Calculated properties

formula  space group  system  functional  remark  result  measured
hcp Sn  P63/mmc  -  AM05  -  c-axis resistivity scaling figure of merit (ρ0λ) 6.478 10⁻¹⁶ Ω m²  -
Ba2BO3Br  P-3m1  -  HSE06  -  cell volume per atom 21.0 Å³ per atom  -
BaSr3Zn2As2Sb2  Pm  -  HSE06  -  calculated band gap 0.95 eV  -
MgZn3Se3Te  Amm2  -1.5% biaxial strain in the (001) plane  LDA  -  cell volume per atom 23.9 Å³ per atom  -
Sr2CaFe3Si6  C2/m  -  PBEsol  -  ⟨d⟩ from the Fe site to its 6 NNs 2.314 Å  -
VMnIrNi  Pmmm  uniaxial strain ∥ [100]: -1%  PBEsol+SOC  doubtful  density of electronic states g(E) within roughly 0.2 eV on either side of the Fermi level 0.941 states/eV per atom; highest spin magnetic moment among all atomic sites 2.439 Bohr magnetons; largest orbital moment magnitude on any atom 0.033 Bohr magnetons  -
BaAlSiF  P4/nmm  -  PET-MAD-S 1.6 (machine-learned potential)  -  Hill shear modulus 32.19 GPa; polycrystalline Young's modulus (Hill) 80.18 GPa; second-order elastic constant C11 105.5 GPa; second-order elastic constant C12 29.63 GPa; second-order elastic constant C13 35.88 GPa; second-order elastic constant C33 66.94 GPa  -
InGaAlAs3  P3m1  -  PBEsol  -  cell volume per atom 24.5 Å³ per atom  -
MgSc2Hf  Cmmm  -  PBEsol  doubtful: it relaxed to a cell whose proportions differ from the given one's by over 8%  calculated band gap 0.00 eV  -
SrSc3Zn2  P4/mmm  -  revTPSS  -  density of electronic states g(E) within roughly 0.2 eV on either side of the Fermi level 1.327 states/eV per atom  -
tantalum trialuminide (TaAl3)  P6_3/mmc  -  r2SCAN  -  cell volume per atom 15.8 Å³ per atom  TaAl3 (I4/mmm): volume 15.75 Å³/atom (293 K, diffraction)
CuIn4P4Se  R3m  -  HSE06  -  calculated band gap 0.00 eV  -
CaV2O6  C2/m  -  r2SCAN  -  lowest ω_opt(Γ) (< 0 if imaginary) 113.6 cm-1; average high-frequency dielectric constant 3.735; isotropically averaged refractive index n(λ → ∞) 1.933  -
Mg3Cd2O5  I4/mmm  -  PBEsol  without LO-TO splitting  ω_max(Γ) 604 cm-1  -
Be2ZnSe2Te  I-4m2  -  PET-OMat-S (machine-learned potential)  without LO-TO splitting  ω_max(Γ) 534 cm-1  -
ZrP  Fm-3m  -  PBEsol  -  electron-phonon coupling constant λ 0.648; electronic mean free path ℓ at 300 K 4.216 nm  -
ScHfN  P-6m2  -  r2SCAN  -  formation energy -1.36 eV atom⁻¹  -
MgZn2Se2Te  Imm2  -  PET-OMat-S (machine-learned potential)  without LO-TO splitting  ω_max(Γ) 268 cm-1  -
Pd6Ge2Si  P-62m  fixed Ni6Ge2Si cell  HSE06  -  calculated band gap 0.00 eV  -
Pb3Zn2SeSTe3  Cm  -  WC  doubtful: it includes the strain energy of another functional's geometry  formation energy -0.33 eV atom⁻¹  -
BaMnGe  P4/nmm  -  r2SCAN  doubtful: it relaxed to a cell whose proportions differ from the given one's by over 8%  cell volume per atom 32.1 Å³ per atom  volume 26.73 Å³/atom (diffraction)
copper gallium sulfide (CuGaS2)  R-3m  -  DD-PBE0  -  calculated band gap 1.49 eV  CuGaS2 (chalcopyrite, I-42d): band gap 2.43 eV
ReAlPb  P4/nmm  -  PBEsol  -  formation energy 0.26 eV atom⁻¹  -
Mn2Bi  P4/nmm  -  PBEsol  not the ground state; doubtful: two programs disagree under PBEsol  formation energy 0.41 eV atom⁻¹  -